Q: What does HSE give for CuLaF₄ (space group P4/mmm, No. 123)?
A: The theoretical smallest direct gap is 3.166 eV.

Q: What does rigid-ion Morse (force field) give for Ca2SnO4 (space group Pbam) (+1.5% biaxial strain in the (001) plane)?
A: The energy relative to the unstrained cell is 4.540 meV/atom and the mean in-plane stress, positive in tension is 3.621 GPa.

Task: estimate the PET-OMat-S (machine-learned potential) result for Ni₂SrO₃ (space group Cmmm, No. 65).
Answer: shear modulus (Hill average) 50.35 GPa, Young's modulus (Hill average) 125.6 GPa, Poisson's ratio (Hill average) 0.248, longitudinal speed of sound in a polycrystal 5.357 km/s, transverse speed of sound in a polycrystal 3.103 km/s and elastic Debye temperature 431.8 K

Q: What does N12-SX give for V₃Hf₂N₅ (space group P6̄m2, No. 187)?
A: The theoretical band gap is 0.0 eV.

Task: estimate the r²SCAN result for Mo₃Ge (space group Pm3̄m, No. 221).
Answer: density of states within about 0.2 eV of the Fermi level 0.780 states/eV per atom and mean Fermi velocity 4.483 10⁵ m/s

Task: estimate the DD-PBE0 result for Na2CaHfTe4 (space group P2/m) (+2% biaxial strain in the (010) plane).
Answer: theoretical band gap 0.9 eV

Q: What does EAM (force field) give for Al₅CoWTi₃ (space group P4mm, No. 99) (remark: doubtful: it relaxed to a cell whose proportions differ from the given one's by over 8%)?
A: The volume is 17 Å³/atom.

Task: estimate the DFT-LDA result for Fe₃Ta (space group Fm3̄m, No. 225).
Answer: net magnetic moment 1.2 μB/atom

Q: What does rVV10 give for C₁₄H₁₀Br₂ (space group P2₁/c, No. 14)?
A: The volume is 11 Å³/atom.
In the lab, C14H10Br2 (P21/c) shows a volume of 11.83 Å³/atom (293 K, diffraction).

Task: estimate the r2SCAN+D3(BJ) result for K₆H₄ClF (space group C2/m, No. 12).
Answer: theoretical band gap 4.1 eV

Q: What does r²SCAN give for AuCu2Sn4 (space group R-3m)?
A: The density of states within about 0.2 eV of the Fermi level is 0.367 states/eV per atom.

Q: What does rev-vdW-DF2 give for MoVTi₂Te₈ (space group Pmm2, No. 25)?
A: The formation energy is -0.4 eV/atom.

Q: What does PBE0 give for AlInY₂N₄ (space group C2/m, No. 12)?
A: The theoretical smallest direct gap is 3.647 eV.

Q: What does GGA-PBEsol give for TlCdSbS (space group R3m, No. 160)?
A: The lowest optical phonon at the zone centre (negative if imaginary) is 27.25 cm⁻¹.

Q: What does PBEsol+DMFT give for AlCo₂Mo (space group Fm3̄m, No. 225)?
A: The largest lasting moment of a d shell in the paramagnet is 0.657 μB, the largest instantaneous moment of a d shell is 1.771 μB and the mass enhancement of the quasiparticles is 2.065.

Task: estimate the r2SCAN+D3(BJ) result for C₂H₈CdI₂N₄Te₂ (space group P2₁/c, No. 14).
Answer: hole mass (harmonic mean over directions) 2.225 m_e

Task: estimate the r²SCAN result for Na₄TeO₅ (space group I4, No. 79) (+1% (110) biaxial strain).
Answer: mean electron effective mass 0.50 m_e

Q: What does DFT-LDA give for ScGe₃BiTe₆ (space group R3m, No. 160) (remark: doubtful: the average over energy may be far from the value at the Fermi level itself, and can even change the other way)?
A: The density of states within about 0.4 eV of the Fermi level is 0.335 states/eV per atom.

Q: What does HISS+SOC give for YC (space group Cmcm, No. 63)?
A: The theoretical band gap is 0.0 eV.

Task: estimate the SevenNet-0 (machine-learned potential) result for AlIn₃YN₅ (space group R3m, No. 160).
Answer: volume 16 Å³/atom

Task: estimate the PET-MAD-S 1.6 (machine-learned potential) result for Cu₅Au (space group P6̄2m, No. 189).
Answer: formation energy 0.0 eV/atom

Task: estimate the r²SCAN result for AgInTeS (space group I212121) (-2% uniaxial strain along [100]).
Answer: lattice constant a 5.961 Å, lattice constant b 6.375 Å, lattice constant c 12.12 Å, density 5.513 g/cm³, mean distance to the nearest neighbour 2.597 Å and shortest distance from Te to its first shell of neighbours 2.775 Å

Task: estimate the PET-OMat-S (machine-learned potential) result for PdNi3S4 (space group P-43m).
Answer: longitudinal speed of sound in a polycrystal 3.970 km/s, transverse speed of sound in a polycrystal 2.145 km/s and elastic Debye temperature 279.1 K

Task: estimate the DFT-LDA result for CrVP (space group P6̄2m, No. 189) (remark: doubtful: it includes the strain energy of another functional's geometry).
Answer: formation energy -0.7 eV/atom

Task: estimate the vdW-DF2 result for In₂CuAu₂Pd (space group P3m1, No. 156).
Answer: density of states within about 0.2 eV of the Fermi level 0.254 states/eV per atom

Task: estimate the SevenNet-0 (machine-learned potential) result for Cr₄V₅ (space group I4/mmm, No. 139).
Answer: lowest optical phonon at the zone centre (negative if imaginary) 91.05 cm⁻¹

Task: estimate the HSE result for Mn₃Se₄ (space group Fd3̄m, No. 227).
Answer: formation energy -0.8 eV/atom

Q: What does PET-OMat-S (machine-learned potential) give for Sn₂Mn₂U (space group I4/mmm, No. 139) (remark: not the ground state; doubtful: it relaxed to a cell whose proportions differ from the given one's by over 8%)?
A: The volume is 22 Å³/atom.

Q: What does PET-OMat-S (machine-learned potential) give for Cs2PdS2 (space group Cmc21) (-3.6% biaxial strain in the (100) plane)?
A: The energy relative to the unstrained cell is 16.41 meV/atom and the mean in-plane stress, positive in tension is -2.533 GPa.

Task: estimate the PET-OMat-S (machine-learned potential) result for NiGe (space group C2/m).
Answer: volume 14 Å³/atom
Experiment gives NiGe (Pnma) a volume of 13.40 Å³/atom (diffraction).

Q: What does SG4 give for W₂NbTa (space group Pmmm, No. 47) (+1.5% (001) biaxial strain)?
A: The theoretical band gap is 0.0 eV.

Task: estimate the WC result for cubic CaSiO₃ perovskite (-1.5% (001) biaxial strain).
Answer: theoretical smallest direct gap 5.000 eV